According to DFT-PBEsol, monoclinic ordered AgAlS0.5Te1.5 (space group C2, #5) has a calculated largest spacing between adjacent energy levels near the Fermi level of 1.103 eV and a calculated ε(lowest unoccupied) − ε(highest occupied) of 1.103 eV.
When TiSn2O4 (P42/mbc) is measured, the optical gap is 1.5 eV (roughly, the onset of the photovoltage, at an unstated temperature, by surface photovoltage spectroscopy, on a powder). According to DD-r2SCANH, Te on the Ti site in tetragonal TiSn2O4 (space group P4_2/mbc, #135) (1/4 substitution) has a calculated largest spacing between adjacent energy levels near the Fermi level of 2.505 eV and a calculated ε(lowest unoccupied) − ε(highest occupied) of 2.505 eV.
At the DSH level, Mn substituting for Cd in CdCN2 (space group R-3m) (25% Mn) (remark: doubtful: the k-points may have missed a band edge, or a crossing of bands) shows a calculated largest spacing between adjacent energy levels near the Fermi level of 4.279 eV and a calculated ε(lowest unoccupied) − ε(highest occupied) of 4.279 eV.
At the sX-LDA level, a 2D sheet of BiSeBr shows a calculated largest spacing between adjacent energy levels near the Fermi level of 1.951 eV and a calculated ε(lowest unoccupied) − ε(highest occupied) of 1.951 eV.
According to DD-RSH-CAM, the neutral Se self-interstitial in hexagonal TlYSeTe (space group P-6m2, #187) (32-atom simulation cell) has a calculated largest spacing between adjacent energy levels near the Fermi level of 1.525 eV and a calculated ε(lowest unoccupied) − ε(highest occupied) of 1.525 eV.
At the DFT-r2SCAN level, a neutral P vacancy in GaPSSe3 (space group P1) (36-atom cell) shows a calculated largest spacing between adjacent energy levels near the Fermi level of 1.286 eV and a calculated ε(lowest unoccupied) − ε(highest occupied) of 0.315 eV.
At the DFT-r2SCAN level, a neutral Ga-on-Te antisite (next to 1 Au and 2 Ga) in AuGa5Te8 (space group P-42m) (28-atom cell) shows a calculated largest spacing between adjacent energy levels near the Fermi level of 0.387 eV and a calculated ε(lowest unoccupied) − ε(highest occupied) of 0.000 eV.
In experiments on undoped Nb3KO8 (Cmcm), the optical gap is 3.06 eV (solid-state synthesis, photocatalyst powder). According to DFT (LDA), S on the O site (site 4 of 5) in orthorhombic Nb3KO8 (space group Cmcm, #63) (dopant: S, 6.25%) has a calculated largest spacing between adjacent energy levels near the Fermi level of 1.602 eV and a calculated ε(lowest unoccupied) − ε(highest occupied) of 1.602 eV.
According to DFT-HSE06, Sb on the Te site in tetragonal ordered Mg0.25Cd0.25Zn0.5Te (space group I-42m, #121) (1/16 substitution) has a calculated largest spacing between adjacent energy levels near the Fermi level of 1.705 eV and a calculated ε(lowest unoccupied) − ε(highest occupied) of 0.000 eV.
When undoped GeS2 (phase not stated) is measured, the band gap is 3.4 eV. At the DFT-HSE06 level, Ir on the Ge site in tetragonal GeS2 (space group I-42d, #122) (1/10 substitution) (remark: doubtful) shows a calculated largest spacing between adjacent energy levels near the Fermi level of 0.671 eV.
At the DFT-r2SCAN level, S on the N site (site 2 of 4) in rhombohedral ordered Sc0.25In0.75N (space group R3m, #160) (1/16 substitution) shows a calculated largest spacing between adjacent energy levels near the Fermi level of 0.638 eV and a calculated ε(lowest unoccupied) − ε(highest occupied) of 0.000 eV.
In the lab, TeO2 (amorphous) shows an optical gap of 3.79 eV (bulk glass). According to r2SCAN0, gamma-TeO2 has a calculated largest spacing between adjacent energy levels near the Fermi level of 5.205 eV and a calculated ε(lowest unoccupied) − ε(highest occupied) of 5.205 eV.
According to DFT-HSE06, a neutral vacant Cs site in trigonal ThCs2Cl6 (space group P-3m1, #164) (27-atom simulation cell) has a calculated largest spacing between adjacent energy levels near the Fermi level of 6.133 eV, a total spin magnetic moment of the cell of 1 μB and a maximum site-projected spin moment of 0.064 μB.
At the DFT-HSE06 level, Se substituting for Bi in Sr2ZnAsBi (space group Cmc21) (1 in 6) shows a calculated largest spacing between adjacent energy levels near the Fermi level of 0.677 eV and a calculated ε(lowest unoccupied) − ε(highest occupied) of 0.000 eV.
In experiments on undoped Zn2SiO4 (willemite, R-3), the band gap is 5.4 eV. According to HSE12s, Zr on the Zn site in Zn2SiO4-II (1/8 substitution) (remark: doubtful) has a calculated largest spacing between adjacent energy levels near the Fermi level of 2.783 eV.
As measured, undoped SnCaO3 (Pnma) has a band gap of 4.6 eV (powder, diffuse reflectance). According to DFT-HSE06, S on the O site (next to 1 Sn) in monoclinic SnCaO3 (space group P2_1/c, #14) (1/24 substitution) has a calculated largest spacing between adjacent energy levels near the Fermi level of 3.431 eV and a calculated ε(lowest unoccupied) − ε(highest occupied) of 3.431 eV.
According to DFT (LDA), neutral Cu at an interstitial site in monoclinic Hg2CdS2Se (space group C2, #5) (24-atom simulation cell) has a calculated largest spacing between adjacent energy levels near the Fermi level of 0.444 eV and a calculated ε(lowest unoccupied) − ε(highest occupied) of 0.000 eV.
According to EV93, Sb on the Se site in trigonal Zn5CdSeTe5 (space group P3m1, #156) (1/4 substitution) (remark: doubtful: the moment doesn't fit the electron count, so bands are partly filled on this k-mesh) has a calculated largest spacing between adjacent energy levels near the Fermi level of 1.268 eV and a calculated ε(lowest unoccupied) − ε(highest occupied) of 0.000 eV.
According to EV93, C on the N site (next to 2 Ga and 2 In) in monoclinic ordered In0.4Ga0.4Al0.2N (space group Cm, #8) (1/25 substitution) (remark: doubtful) has a calculated largest spacing between adjacent energy levels near the Fermi level of 0.473 eV.
Experimentally, undoped CuScO2 (phase not stated) has a band gap of 3.5 eV. According to DFT-PBEsol, vanadium on the Sc site in hexagonal delafossite CuScO2 (1/8 substitution) (remark: doubtful) has a calculated largest spacing between adjacent energy levels near the Fermi level of 1.067 eV.
At the DFT-PBEsol level, Ti on the In site in rhombohedral ordered YSc0.5In0.5N2 (space group R3m, #160) (1/4 substitution) shows a calculated largest spacing between adjacent energy levels near the Fermi level of 0.410 eV and a calculated ε(lowest unoccupied) − ε(highest occupied) of 0.000 eV.
At the optB86b-vdW level, monoclinic ZrBaSiO5 (space group C2/c, #15) shows a calculated largest spacing between adjacent energy levels near the Fermi level of 4.031 eV and a calculated ε(lowest unoccupied) − ε(highest occupied) of 4.031 eV.
According to SOGGA11, a neutral vacant Ca site (site 1 of 3) in monoclinic CoCa5O6 (space group C2/m, #12) (36-atom simulation cell) (remark: doubtful) has a calculated largest spacing between adjacent energy levels near the Fermi level of 0.479 eV.
According to DFT-HSE06, trigonal NiBa3Sb2O9 (space group P-3m1, #164) has a calculated largest spacing between adjacent energy levels near the Fermi level of 2.198 eV, a calculated ε(lowest unoccupied) − ε(highest occupied) of 2.198 eV and a maximum site-projected spin moment of 1.777 μB.